DFT results

Compound	Symmetry	System	Functional	Remark	Result	experiment
In$_{4}$N$_{3}$As	Pmm2	-	PBEsol	doubtful: it includes the strain energy of another functional's geometry	formation energy from the elements 0.08 eV per atom	-
YNbO$_{4}$	Cmmm	-	PBE	-	theoretical lowest direct band-gap energy E$_{dir}$ 2.527 eV	YNbO4 (monoclinic fergusonite, C2/c): band gap 4.56 eV (powder, 300 K, diffuse reflectance)
ordered Cd$_{0.5}$Hg$_{0.5}$S	Pmm2	(100) plane strained biaxially by -2%	Stillinger-Weber (force field)	-	E$_{strain}$ 7.705 meV atom⁻¹; mean biaxial stress (tension positive) -2.511 GPa	-
SrAl$_{2}$TiO$_{6}$	P4/mmm	-	PBEsol	-	single-crystal elastic constant C33 380.5 GPa; single-crystal elastic constant C44 117.8 GPa; Poisson's ratio (Voigt–Reuss–Hill average) 0.235; longitudinal sound velocity v$_{l}$ (polycrystalline) 8.724 km/s; polycrystalline shear wave velocity 5.133 km/s; Debye temperature from elastic constants 791.2 K	-
ordered Ge$_{0.5}$Sn$_{0.5}$Se$_{0.25}$Te$_{0.75}$	P4/mmm	-	PBE	-	atomic volume 28.9 Å³/atom	-
WSiC$_{2}$	P6$_{3}$mc	(0001) plane strained biaxially by -1%	MACE-MPA-0 (machine-learned potential)	without LO-TO splitting	highest phonon wavenumber at q = 0 (without LO–TO splitting) 725 cm-1	-
TlGaSeTe	P4/mbm	-	GLLB-SC	-	electron band mass 0.49 m_e	-
B1 GaN	-	-	vdW-DF2	-	theoretical band gap 0.00 eV	GaN (phase not stated): band gap 3.5 eV (direct, at low temperature)
ordered InP$_{0.5}$As$_{0.5}$	Ima2	-	PET-OMAD-S (machine-learned potential)	-	polycrystalline shear modulus in the Voigt-Reuss-Hill approximation 28.16 GPa; modulus of elasticity (Hill average) 72.88 GPa; highest Gamma-point phonon wavenumber of the calculated cell 311.7 cm-1; E − E(R3m ordering) -0.785 meV atom⁻¹; Poisson's ratio (Voigt–Reuss–Hill average) 0.294; empirical-model Hv 4.253 GPa	-
wurtzite AlAs	-	lattice parameters set to GaAs values	r²SCAN+SOC	-	theoretical band gap 2.03 eV	unstrained AlAs (zinc blende, F-43m): band gap 2.15 eV (300 K, indirect)
InGa$_{5}$P$_{3}$As$_{3}$	Pm	uniaxially strained by -1.5% along [100]	GFN1-xTB (tight binding)	-	E$_{strain}$ 1.326 meV atom⁻¹; uniaxial stress (+ tensile, − compressive) -1.249 GPa	-
2H-BaCoO3	P63/mmc	+2% biaxial strain in the (0001) plane	PBE+rVV10L	-	theoretical band gap 0.00 eV	-
Ge15Si	Pm	at 1 GPa	PET-MAD-S 1.6 (machine-learned potential)	-	atomic volume 22.4 Å³/atom	-
GaAl$_{5}$Sb$_{6}$	Cm	-	PET-MAD-S 1.6 (machine-learned potential)	-	atomic volume 29.5 Å³/atom	-
NaBaGaF6	P312	-	PBE	-	min. optical phonon freq. at Γ (imag. as negative) 55.03 cm-1	-
ordered CdIn$_{1.5}$Ga$_{0.5}$O$_{4}$	R-3m	-	PBEsol+D3(BJ)	doubtful	directional harmonic mean hole mass ⟨1/m$_{h}$*⟩⁻¹ 1.540 m_e	-